{"compound": "CuInSiS4", "space_group": "I-4", "method": "r2SCAN+rVV10", "volume per atom [Å³/atom]": 20.5}
{"compound": "CdPd2Te6", "space_group": "C2/m", "method": "r2SCAN+rVV10", "volume per atom [Å³/atom]": 25.9}
{"compound": "Cs4CdSb4As10", "space_group": "C2", "method": "r2SCAN+rVV10", "volume per atom [Å³/atom]": 39.8}
{"compound": "SrMg2Te3", "space_group": "Pnma", "method": "r2SCAN+rVV10", "volume per atom [Å³/atom]": 30.4}
{"compound": "Ni3In2Sn", "space_group": "Pmma", "method": "r2SCAN", "volume per atom [Å³/atom]": 17.0}
{"compound": "Ni8P", "space_group": "Cmmm", "method": "LDA", "volume per atom [Å³/atom]": 10.4}
{"compound": "Li6Gd2UN6", "space_group": "P-31m", "method": "r2SCAN", "volume per atom [Å³/atom]": 11.6}
{"compound": "Ag16Cd7PdGe8S32", "space_group": "P1", "method": "r2SCANh", "volume per atom [Å³/atom]": 22.9}
{"compound": "Zn2OSe", "space_group": "I-42d", "method": "r2SCAN", "volume per atom [Å³/atom]": 16.4}
{"compound": "SrPtSi4O10", "space_group": "P4/ncc", "method": "HSE06", "volume per atom [Å³/atom]": 13.8}
{"compound": "ScTiN", "space_group": "R-3m", "method": "r2SCAN", "volume per atom [Å³/atom]": 14.0}
{"compound": "NaCaLa4Pt6As6", "space_group": "C2", "method": "r2SCAN", "volume per atom [Å³/atom]": 22.3}
{"compound": "Rb4Hf2B7N7F12", "space_group": "P3", "method": "r2SCAN", "volume per atom [Å³/atom]": 15.2}
{"compound": "NaPtAsS2", "space_group": "Cmc21", "method": "rev-vdW-DF2", "volume per atom [Å³/atom]": 20.8}
{"compound": "NaCuMgSnS4", "space_group": "Pc", "method": "HSE06", "volume per atom [Å³/atom]": 23.5}
{"compound": "PbSc2S4", "space_group": "Cmcm", "experiment": "PbSc2S4 (Pnma): volume = 21.40 Å³/atom (diffraction)", "method": "r2SCAN", "volume per atom [Å³/atom]": 21.8}
{"compound": "SrSc4Ru4", "space_group": "P4/nmm", "method": "r2SCAN", "volume per atom [Å³/atom]": 20.0}
{"compound": "Sr2Gd5As5O2", "space_group": "I4/mmm", "method": "r2SCAN", "volume per atom [Å³/atom]": 23.7}
{"compound": "TiVB3", "space_group": "Pmma", "method": "r2SCAN", "volume per atom [Å³/atom]": 8.7}
{"compound": "Pt5GaAs", "space_group": "P4/mmm", "method": "r2SCAN", "volume per atom [Å³/atom]": 15.7}
{"compound": "Mg2Ni3Ga", "space_group": "R-3m", "method": "r2SCAN", "volume per atom [Å³/atom]": 13.5}
{"compound": "rhenium heptoxide (Re2O7)", "space_group": "P-1", "experiment": "Re2O7 (P212121): volume = 14.38 Å³/atom (diffraction)", "method": "r2SCAN", "volume per atom [Å³/atom]": 15.0}
{"compound": "Co6GeSi", "space_group": "I41/amd", "method": "r2SCAN", "volume per atom [Å³/atom]": 11.0}
{"compound": "MgSc7In8Te16", "space_group": "C2/m", "method": "r2SCAN", "volume per atom [Å³/atom]": 30.5}
{"compound": "GaAlO3", "space_group": "Pnma", "method": "r2SCAN+rVV10", "volume per atom [Å³/atom]": 9.9}
{"compound": "Hg3V2O6", "space_group": "P-1", "method": "r2SCAN+rVV10", "volume per atom [Å³/atom]": 15.0}
{"compound": "RbAgSiTe3", "space_group": "C2/m", "method": "r2SCAN+rVV10", "volume per atom [Å³/atom]": 35.9}
{"compound": "CrMo7S14", "space_group": "R3", "method": "r2SCAN+rVV10", "volume per atom [Å³/atom]": 17.9}
{"compound": "ScRu2OsAlSi3", "space_group": "P-1", "method": "r2SCAN", "volume per atom [Å³/atom]": 14.7}
{"compound": "Pb4BiMn5Te10", "space_group": "C2/m", "method": "r2SCAN+rVV10", "volume per atom [Å³/atom]": 28.9}
{"compound": "GdSnI8O23Cl", "space_group": "P1", "method": "r2SCAN+rVV10", "volume per atom [Å³/atom]": 16.3}
{"compound": "LiLaNi", "space_group": "P-62m", "method": "r2SCAN", "volume per atom [Å³/atom]": 20.5}